Experimentally, SnO2 (P42/mnm) has a volume of 11.92 Å³/atom (diffraction). When SnO2 [C2/c] is calculated with PBE+D3(BJ), the volume is 15.5 A^3/atom.
We ran AM05 on ordered In₀.₄Ga₀.₄Al₀.₂N [C222₁] and found that its effective mass of electrons is 0.11 m₀.